Crystal; Space group; System; Theory; Remark; Result; experiment
BiSbTe3; C2/m; -; PBE+D3(BJ); -; E_f -0.2 eV atom⁻¹; -
In2SeS; R3m; sheet, 1 layer; DFT-LDA; doubtful; valence band maximum below the vacuum level 6.3 eV; -
KLaHf2O6; I-42m; neutral O vacancy (4-fold site), 40-atom cell; DFT (r2SCAN); -; "calculated largest eigenvalue gap in the neighborhood of the Fermi level 3.005 eV; calculated ε(lowest unoccupied) − ε(highest occupied) 1.350 eV"; -
ZrO2; P42/nmc; (100) surface, 5.4 Å film; vdW-DF-cx; -; valence band maximum below the vacuum level 5.1 eV; -
2H-germanium; -; neutral Ge self-interstitial (Ge_i), 48-atom cell, from the pure elements; PET-OMat-S (machine-learned potential); -; formation enthalpy 2.4 eV; -
Ti8CN3; Cmmm; (100) surface, 7.0 Å film; DFT (PBEsol); -; "average distance from each atom to its closest neighbor 2.025 Å; film thickness t from the outermost nuclear positions 6.067 Å; minimum interatomic distance 1.980 Å"; -
Ga2SeS; P-3m1; sheet, 1 layer; PET-OMAD-S+D3(BJ) (machine-learned potential); -; cleaving energy 0.5 J m-2; -
rhombohedral indium(III) oxide(10-11) slab; -; 9.2 Å film; RPBE; -; valence band maximum below the vacuum level 6.3 eV; In2O3 (Ia-3): ionisation energy = 8.15 eV
VMoS4; Pmmn; sheet, 2 layers; PBE+D3(BJ); -; "average distance from each atom to its closest neighbor 2.352 Å; out-of-plane distance between the outermost atoms 8.973 Å; mean interlayer d-spacing 5.902 Å"; -
Mo3CP2(10-10) slab; R32; 4.7 Å film; DFT (PBEsol); -; "average distance from each atom to its closest neighbor 2.191 Å; film thickness t from the outermost nuclear positions 3.831 Å; minimum interatomic distance 1.969 Å"; -
CsCl-type ScMg; -; -; DFT (r2SCAN); -; "cell parameter a 3.598 Å; ρ_calc 2.469 g/cm³; average distance from each atom to its closest neighbor 3.116 Å; minimum interatomic distance 3.116 Å"; a = 3.597 Å (CsCl type, stoichiometric composition)
ZnHgSiSe4; I-4; neutral Si-on-Se antisite defect (SiSe), 35-atom cell, from the pure elements; DFT (PBE); -; formation enthalpy 2.1 eV; -
VTa2(110) slab; I4/mmm; 4.5 Å film; DFT (PBE); -; E_vac − EF 4.7 eV; -
Cd2SSe; P3m1; (11-20) surface, 8.6 Å film; HSE06@PBE; -; calculated energy gap 2.5 eV; -
LiZr; P4/nmm; -; DFT (PBE); -; "density of electronic states g(E) within roughly 0.2 eV on either side of the Fermi level 0.852 states/eV per atom; mean carrier speed at the Fermi energy 2.572 10⁵ m/s"; -
Ir3ThB2; P6/mmm; -; DFT (r2SCAN); -; "ρ_calc 16.50 g/cm³; average distance from each atom to its closest neighbor 2.406 Å; average nearest-neighbor distance around Th (CN = 20) 3.176 Å"; -
Zr4Hf; P-6m2; -; DFT (r2SCAN); -; "cell parameter a 3.236 Å; c-axis lattice parameter 25.65 Å"; -
TiNbRu4Al2; R-3m; -; DFT (PBE); doubtful: it includes the strain energy of another functional's geometry; E_f -0.7 eV atom⁻¹; -
orthorhombic germanium monosulfide; Pnma; sheet, 3 layers; PBE0@PBE; -; calculated energy gap 2.6 eV; GeS (Pnma): band gap = 1.6 eV (nanostructure, 60 layers, absorption edge)
C15 Laves phase BaPd2; Fd-3m; neutral Pd vacancy, 24-atom cell, Pd-rich; PET-OMat-S (machine-learned potential); -; formation enthalpy 1.4 eV; -
Al8Mn4Zr; I4/mmm; Ga-for-Al substitution (GaAl) (14-fold site), 12.5% Ga; DFT-LDA; -; density of electronic states g(E) within roughly 0.4 eV on either side of the Fermi level 0.695 states/eV per atom; -
W (tungsten); Im-3m; (110) surface, 11.2 Å film; DFT (PBEsol); -; E_vac − EF 4.9 eV; work function = 5.1 eV (single crystal, (110) face, photoemission)
NbHfSe2Te2; P2/m; sheet, 2 layers; DFT-LDA; -; density of electronic states g(E) within roughly 0.2 eV on either side of the Fermi level 0.559 states/eV per atom; -
zinc-blende gallium antimonide; F-43m; neutral Sb-on-Ga antisite defect (SbGa), 32-atom cell, Sb-rich; DFT (PBEsol); doubtful; formation enthalpy 1.3 eV; -